First-principles data

rMS-RPBEl run on In3Y6O2 in I4/mmm, tetragonal finished: volume per atom = 24.9 A^3/atom
PET-OMAD-S (machine-learned potential) run on Mg6W in Fm-3m, cubic finished: volume per atom = 21.4 A^3/atom
PET-OMat-S (machine-learned potential) run on Ag2CoSc3 in P4/mmm, tetragonal, (001) plane strained biaxially by +1.5% finished: volume per atom = 18.8 A^3/atom
GGA-PBEsol run on BiNi6Ti in P4/mmm, tetragonal finished: volume per atom = 12.3 A^3/atom
r2SCAN+rVV10 run on BaSr2Ca3O6 in C2 finished: volume per atom = 18.8 A^3/atom
rev-vdW-DF2 run on cinnabar (HgS) in P3221, +1.5% biaxial strain in the (11-20) plane finished: volume per atom = 25.1 A^3/atom; vs measured: unstrained HgS (P3221): volume 23.55 Å³/atom (diffraction)
GGA-PBEsol run on ordered Ta1.5Nb0.5SnSe6 in P1, triclinic finished: volume per atom = 24.6 A^3/atom
revTPSS run on Ni3Rh2 in I4/mmm, tetragonal (remark: doubtful) finished: volume per atom = 11.8 A^3/atom
r²SCAN run on ZnGaAsS in R3m, -1.6% biaxial strain in the (0001) plane finished: volume per atom = 20.8 A^3/atom
GGA-PBEsol run on VZnInF6 in P312, trigonal, alternating spin-up and spin-down (10-10) planes finished: volume per atom = 15.9 A^3/atom
GGA-PBEsol run on GaCu3Ti2 in Cmmm, orthorhombic finished: volume per atom = 13.6 A^3/atom
HSE run on antifluorite Rb2O in Fm-3m, at 2 GPa finished: volume per atom = 24.3 A^3/atom; vs measured: Rb2O (Fm-3m) at ambient pressure: volume 25.52 Å³/atom (diffraction)
TM run on MgCaSr2Cl8 in Cmmm, orthorhombic, (100) plane strained biaxially by +1% finished: volume per atom = 29.1 A^3/atom
r²SCAN run on Pb4Cd2Te5Se in C2/m finished: volume per atom = 31.8 A^3/atom
r²SCAN run on GeSi2O6 in C222, orthorhombic, (001) plane strained biaxially by +1.6% finished: volume per atom = 14.7 A^3/atom
rVV10 run on C4OS5 in Pc, monoclinic, at a pressure of 2 GPa finished: volume per atom = 16.2 A^3/atom; vs measured: C4OS5 (Pc) at ambient pressure: volume 18.66 Å³/atom (294 K, diffraction)
PET-OMAD-S (machine-learned potential) run on CuMgRbTe2 in I-4m2, tetragonal finished: volume per atom = 28.9 A^3/atom
r²SCAN run on Cu2Al5 in R-3m, +0.8% biaxial strain in the (0001) plane finished: volume per atom = 14.6 A^3/atom
GGA-PBEsol run on ordered CsPbI0.75Cl2.25 in Pm, monoclinic, (100) plane strained biaxially by +3% finished: volume per atom = 36.8 A^3/atom
GGA-PBEsol run on platinum(II) oxide in F-43m, cubic finished: volume per atom = 14.3 A^3/atom; vs measured: PtO (P42/mmc): volume 12.34 Å³/atom (diffraction)
PET-OMAD-S+D3(BJ) (machine-learned potential) run on MgGaInO4 in R3m, rhombohedral, (0001) plane strained biaxially by -0.8% finished: volume per atom = 11.4 A^3/atom
HSE run on 6H-ZnS in P63mc, +3% uniaxial strain along [11-20] finished: volume per atom = 20.1 A^3/atom; vs measured: unstrained ZnS (16-layer polytype, P63mc): volume 19.78 Å³/atom (diffraction)
r²SCAN run on Pt7Mo in I4/mmm, tetragonal finished: volume per atom = 15.3 A^3/atom
rVV10 run on C8H6I4 in P-1, triclinic finished: volume per atom = 16.5 A^3/atom
GGA-PBEsol run on B2 VRu in Pm-3m, started as CsCl type finished: volume per atom = 13.1 A^3/atom; vs measured: volume 13.37 Å³/atom (diffraction)
r²SCAN run on Ba4IrO6 in R-3c finished: volume per atom = 17.4 A^3/atom
BEEF-vdW run on Zr2RuGe2 in P4/mbm finished: volume per atom = 17.8 A^3/atom
GGA-PBEsol run on Co3U2Si in P6_3/mmc, hexagonal, (0001) plane strained biaxially by +1.2% finished: volume per atom = 13.8 A^3/atom
r2SCAN+rVV10 run on Cu2LiSc2 in I4/mmm, tetragonal finished: volume per atom = 17.3 A^3/atom
GGA-PBEsol run on Cu2BaO3 in Cmmm, orthorhombic, (001) plane strained biaxially by +0.5% finished: volume per atom = 14.9 A^3/atom
GGA-PBEsol run on Cu7Sn3 in C2/m, +1.5% uniaxial strain along [001] finished: volume per atom = 14.6 A^3/atom
r²SCAN run on AlPt7 in Fm-3m, cubic, +2% uniaxial strain parallel to [111] finished: volume per atom = 15.1 A^3/atom